TmBi2O4I (P4/mmm): calculated and measured properties

Volume. Measurements give 18.01 Å³/atom (diffraction). Calculations give 17.95 Å³/atom with r²SCAN+D4, 18.21 Å³/atom with DFT (r2SCAN), 17.83 Å³/atom with DFT-PBEsol, 18.66 Å³/atom with SevenNet-l3i5 (machine-learned potential), 17.83 Å³/atom with r²SCAN+rVV10, 17.58 Å³/atom with HSEsol, 18.2 Å³/atom with hybrid DFT (HSE06) and 18.67 Å³/atom with DFT-PBE.

Lattice constant c. In the lab it is 9.554 Å (diffraction). Calculations give 9.511 Å with DFT-PBEsol.

Lattice constant a. Experiment gives 3.883 Å (diffraction). Calculations give 3.872 Å with DFT-PBEsol.